DFT results

Calculations on orthorhombic nickel monosilicide (Pmmn, orthorhombic) (ε_[010] = -1.2%, uniaxial) with DFT-PBEsol yield a distance from Ni to its farthest first-shell neighbor of 2.644 Å and a mean transverse strain ε_trans of 0.602 %. In experiments on Mo2S3Se (alloy, P63/mmc), the optical gap is 1.79 eV (1 layer, photoluminescence). Calculations on Mo2S3Se (P2/m) with DFT-HSE06 yield a computed bandgap energy of 1.2 eV. With MACE-MPA-0 (machine-learned potential), we obtain for tetragonal LaNa2NdO4 (I-4m2, tetragonal) (remark: without LO-TO splitting) a highest Γ-point phonon frequency of 360 cm-1. Calculations on rhombohedral KLiO6Ta2 (R32, rhombohedral) (at 3 gigapascals) with PET-MAD-S 1.6+D3(BJ) (machine-learned potential) yield a volume of 12 Å3/atom.